DFT results

According to r²SCAN, cubic Cu2AgSn (#225) has a formation energy of 0.1 eV per atom.

According to r²SCAN, the (110) face of cubic Co2InGe (#225) has a work function of 4.5 eV.

At the r²SCAN level, rhombohedral RbMo6Se7 (#148) shows a volume of 24 Å³ per atom. Experimentally, it has a volume of 23.13 Å³/atom (diffraction).

At the r²SCAN+rVV10 level, tetragonal AgCuHgSiS4 (#82) shows a shear modulus of 21 GPa and a Young's modulus of 58 GPa.

According to r²SCAN+rVV10, rhombohedral ScTi2N2 (#166) has a formation energy of -1.8 eV per atom.

According to r²SCAN, Nd2Co13Ru4 (R3m) has a density of 9.13 g/cm³, an energy above competing phases of 105 meV/atom and a states at Fermi level of 0.86 per eV per atom.

At the r²SCAN level, the (411) face of D8m Mo5Si3 shows a work function of 4.3 eV.

According to derived from HSE06, and from the study of doping limits (r²SCAN, against HSE06's band edges), orthorhombic GeSeS (#24) has a span between the two doping limits of 2.49 eV.